Simulation summary

According to PBEsol, Cd4SSe2Te (P-4m2) has a CBM effective mass of 0.05 m0.
Measurements on WAlO4 (C2/m) find a volume of 9.78 Å³/atom (diffraction). According to r²SCAN-L, WAlO₄ (Cmmm) has an atomic volume of 10.0 Å^3/atom.
According to PET-OMat-S (machine-learned potential), SrZnSi (P6₃/mmc) has a min. optical phonon freq. at Γ (imag. as negative) of 84.14 cm^-1.
According to PBEsol, K₂CdCl₄ (C2/m) has a Θ_D (elastic) of 195.3 K.